First-principles data

* K₅HBr₄(110) surface [I4/mmm, No. 139], d_slab = 13.0 Å: optB88-vdW valence band maximum below the vacuum level 4.22 eV
* AlAgPdHf(110) surface [F4̄3m, No. 216], d_slab = 6.8 Å: MS-PBEl calculated E_gap 0.00 eV
* C11b PdTi₂, Au replacing Pd, on 1 of 9 sublattice sites: r²SCAN substitution energy E_sub 0.39 eV
* Si₂C (disilicon carbide) [Cm, No. 8]: GFN1-xTB (tight binding) average DOS within approximately ±0.4 eV of the Fermi level 0.172 states/eV per atom
* Mn₃Cr₂V₄ [P3̄m1, No. 164]: GGA-PBEsol incompressibility 258 GPa
* GaAlZn₄Ag₂Se₈ [Amm2, No. 38]: r2SCAN+D3(BJ) hole effective mass (harmonic mean over directions) 0.345 m_0
* SnCo₂Ge [P2₁/c, No. 14]: GGA-PBEsol shortest interatomic distance 2.304 Å
* Cr₂Ti₂C₃N(112̄0) surface [R3̄m, No. 166], d_slab = 7.3 Å: HSE work function 4.32 eV
* NaHgBiF6 [P3], neutral F interstitial, 27-atom cell: HSE maximum host-atom displacement 1.234 Å
* TiSiC₂(112̄0) surface [P3m1, No. 156], d_slab = 4.9 Å: r²SCAN CBM depth below vacuum 3.71 eV
* RuBC [Amm2]: DFT-LDA V/N 8.8 Å³ per atom
* Ta₅Sb₄ [I4/m, No. 87]: r²SCAN V/N 21.1 Å³ per atom; vs experimental value: volume = 20.62 Å³/atom (293 K, diffraction)